First-principles data

With SevenNet-0 (machine-learned potential), we obtain for Mg2SiTe3Se (Cm) (remark: doubtful: it relaxed to a cell whose proportions differ from the given one's by over 8%) an incompressibility of 23 GPa.
Calculations on Bi₂In₂S (R-3m, No. 166) with r2SCAN yield a near-Fermi-level density of states (DOS, window half-width ≈ 0.2 eV) of 0.449 states/eV per atom.
With LDA, we obtain for CaSrMgMoO₆ (F-43m, No. 216) a computed E_g of 2.0 eV.
With vdW-DF-cx, we obtain for Pb4Sn2SeSTe4 (Cm) (remark: doubtful: the gap is so narrow that the bands may be inverted) a m_h* (harmonic average over directions) of 0.077 m₀.
With SOGGA, we obtain for wurtzite CdO ([1-100] axis strained uniaxially by +1%) (remark: without LO-TO splitting) a highest phonon wavenumber at q = 0 (without LO–TO splitting) of 425 cm⁻¹. In the lab, unstrained CdO (rocksalt, Fm-3m) shows a highest zone-centre phonon of 262 cm⁻¹ (infrared measurements).
Calculations on Sc₃Ga₂N₅ (C2/m, No. 12) with r2SCAN yield a volume of 11 Å³/atom.
Calculations on Cr₇Ge (Pm-3, No. 200) ((001) in-plane biaxial strain of +1%, no out-of-plane cell relaxation) with PBEsol yield a softest optical mode frequency at q = 0 (negative if unstable) of 156.4 cm⁻¹.
With r2SCAN, we obtain for Na₅H₃F₂ (C2/m, No. 12) a CBM effective mass of 0.71 m₀.